Calculated properties

[HISS] CdHgS2 (space group I-42d), (110) surface, 6.2 Å film: theoretical direct gap Eg,dir = 2.587 eV
[HSE12+SOC] orthorhombic Ag₃AuS₂ (space group Ibam), (010) surface plane, 12.7 Å thin film: theoretical direct gap Eg,dir = 2.660 eV
[LDA] brookite TiO₂ (space group Pbca), (010) surface plane, 13.8 Å thin film: theoretical direct gap Eg,dir = 2.242 eV [experimental value: bulk TiO2 (brookite, Pbca): band gap = 3.2 eV]
[HSE06] orthorhombic Si₄C₃Ge (space group Pmc2₁): theoretical direct gap Eg,dir = 1.286 eV
[HSE12+SOC] monoclinic BaSbSe₂F (space group P2₁/c), atomically thin sheet, 2 ML: theoretical direct gap Eg,dir = 2.098 eV
[HSEsol] orthorhombic GeO₂ (space group Pna2₁), (010) surface plane, 7.2 Å thin film: theoretical direct gap Eg,dir = 4.082 eV [experimental value: bulk GeO2 (rutile, P42/mnm): band gap = 4.68 eV (10 K, optical absorption)]
[HSE06] Y₂O₃, (001)-oriented film, with a thickness of about 13 Å: theoretical direct gap Eg,dir = 3.583 eV
[HSEsol] orthorhombic Ga₃NP₂ (space group Imm2), (010) surface plane, 21.9 Å thin film: theoretical direct gap Eg,dir = 1.070 eV
[LDA] K2PdF4 (space group C2/m) (remark: doubtful: it relaxed to a cell whose proportions differ from the given one's by over 8%): theoretical direct gap Eg,dir = 2.035 eV
[HSE06] monoclinic CaTl₂I₄ (space group C2/m), (100) surface plane, 19.6 Å thin film (remark: doubtful: the cells may differ in a second way, such as a distortion that only some of them made, so their differences needn't come from the stated change): theoretical direct gap Eg,dir = 3.534 eV
[mTASK] hexagonal TiSiO₄ (space group P6₃mc): theoretical direct gap Eg,dir = 5.337 eV
[r²SCAN] orthorhombic SrAu₂SnS₄ (space group I222), (010) surface plane, 15.2 Å thin film: theoretical direct gap Eg,dir = 1.621 eV
[HISS+SOC] Fr₄OCl₂, (100)-oriented film, around 14 Å in thickness, indices relative to the ordered structure's axes, outermost Fr exchanged for Rb: theoretical direct gap Eg,dir = 1.810 eV
[PBEsol] ScAg2InO4 (space group P-3m1): theoretical direct gap Eg,dir = 1.534 eV
[TM] PdSnSe4 (space group P2/m), sheet, 1 layer: theoretical direct gap Eg,dir = 0.818 eV
[WC] trigonal B₃P₂As (space group P3m1): theoretical direct gap Eg,dir = 2.709 eV
[mTASK] rhombohedral Tl₂ZrBr₆ (space group R-3), atomically thin sheet, 3 ML: theoretical direct gap Eg,dir = 3.888 eV
[HSE06] monoclinic CsBeCl₃ (space group C2/m), (110) surface plane, 7.0 Å thin film: theoretical direct gap Eg,dir = 6.457 eV
[LDA] monoclinic ordered In₀.₈Al₀.₂N (space group Cm): theoretical direct gap Eg,dir = 0.180 eV
[r²SCAN+rVV10] Gd2S3-type Sc₂O₃ (space group Pnma), (100) surface plane, 5.6 Å thin film: theoretical direct gap Eg,dir = 4.105 eV [experimental value: bulk Sc2O3 (Ia-3): band gap = 6.0 eV (approximate)]
[HSE06] triclinic H₂InPO₅ (space group P-1), (001) surface plane, 13.0 Å thin film: theoretical direct gap Eg,dir = 5.144 eV
[HISS+SOC] Cd4HgS4Se (space group R3m), (11-20) surface, 8.3 Å film: theoretical direct gap Eg,dir = 2.640 eV
[rVV10] orthorhombic ScSeCl (space group Pmmn), atomically thin sheet, 1 ML: theoretical direct gap Eg,dir = 1.459 eV
[HSE06] MgAs2, (001) film, about 8 Å thick, with Bi for the outermost As: theoretical direct gap Eg,dir = 1.627 eV
[HSE06] orthorhombic Lu₂TlF₇ (space group Cmmm), (100) surface plane, 13.7 Å thin film: theoretical direct gap Eg,dir = 6.660 eV
[HSE06@PBE] rhombohedral ordered In₀.₅Al₀.₅Sb (space group R3m), (11-20) surface plane, 9.0 Å thin film: theoretical direct gap Eg,dir = 1.551 eV
[HSE06] hexagonal GeI₂ (space group P6₃mc), atomically thin sheet, 2 ML: theoretical direct gap Eg,dir = 2.918 eV, hole effective mass mh* harmonically averaged over directions = 0.997 m_e [experimental value: bulk GeI2 (P-3m1): band gap = 2.59 eV (optical measurement)]
[HISS+SOC] monoclinic Cs₂Ga₂As₂O (space group C2/m), (110) surface plane, 11.4 Å thin film: theoretical direct gap Eg,dir = 2.234 eV
[HSE06+D3] rhombohedral Sn₃S₄Se₂ (space group R3), atomically thin sheet, 2 ML: theoretical direct gap Eg,dir = 2.201 eV
[HSE12] tetragonal CuAlSe₂ (space group P4₂/m): theoretical direct gap Eg,dir = 4.462 eV [experimental value: CuAlSe2 (I-42d): band gap = 2.7 eV]
[rVV10] orthorhombic Ga₂S₃ (space group Cmc2₁), atomically thin sheet, 2 ML: theoretical direct gap Eg,dir = 1.413 eV [experimental value: bulk Ga2S3 (Cc): band gap = 2.8 eV]
[HSE06] rhombohedral KAsF₆ (space group R-3m), (11-20) surface plane, 3.7 Å thin film: theoretical direct gap Eg,dir = 8.628 eV